Computed values

MnTiVSe4 [P1], Zr substituting for Ti, 1 in 4; PET-OMat-S (machine-learned potential); ΔE_sub: -0.4 eV
Nb9Mo7 [Pm-3m], Ta substituting for Nb (next to 8 Nb), 1 in 18; PBEsol; ΔE_sub: 0.0 eV
TaW [Fd-3m], (311) surface, 7.7 Å film; PBEsol; density of states N(E) averaged over approximately EF ± 0.2 eV: 1.006 states/eV per atom
zirconium oxide [P4₂/nmc]; SevenNet-l3i5 (machine-learned potential); cell volume per atom: 12 A^3/atom; vs measured: volume = 11.13 Å³/atom (diffraction)
Mg₃ZnCd₆S₂Te₈ [P1]; PET-MAD-S 1.6 (machine-learned potential); K0: 41 GPa
YCuO₃ [Pbcm], S at the O position (next to 2 Cu), 1 in 24; optB88-vdW (remark: doubtful: it includes the strain energy of another functional's geometry); ΔE_sub: 2.3 eV
SrMnTeO₆ [P312], neutral H interstitial defect, 27-atom cell; r2SCAN; maximum host-atom displacement Δr_max: 0.209 angstrom
Mg₆In₂Ga [P-62m], neutral Mg vacancy (13-fold site), 27-atom cell; vdW-DF-cx; density of states N(E) averaged over approximately EF ± 0.4 eV: 0.332 states/eV per atom
Sc₇Hf₂ [P-31m], neutral Sc vacancy (next to 6 Hf and 6 Sc), 27-atom cell; HSE06; density of states N(E) averaged over approximately EF ± 0.4 eV: 1.159 states/eV per atom
Co₃Ni₃Cu [P6₃/m], Pt at the Ni position, 1 in 12; PBEsol; density of states N(E) averaged over approximately EF ± 0.4 eV: 1.137 states/eV per atom; spin polarization around the Fermi energy: -67.31 %; net spin magnetisation per cell: 27.34 Bohr magnetons; largest on-site spin moment: 1.718 Bohr magnetons
HfCrFeAl [F-43m], neutral Al-on-Hf antisite, 32-atom cell, from the pure elements; SCAN+rVV10 (remark: doubtful: it includes the strain energy of another functional's geometry); formation energy E_f: 0.9 eV
SrMgAu2Zn2 [P-3m1], (11-20) surface, 6.7 Å film; r2SCAN; nearest-neighbor distance averaged over all atoms: 2.725 angstrom; film thickness t from the outermost nuclear positions: 4.553 angstrom; shortest nearest-neighbor distance: 2.523 angstrom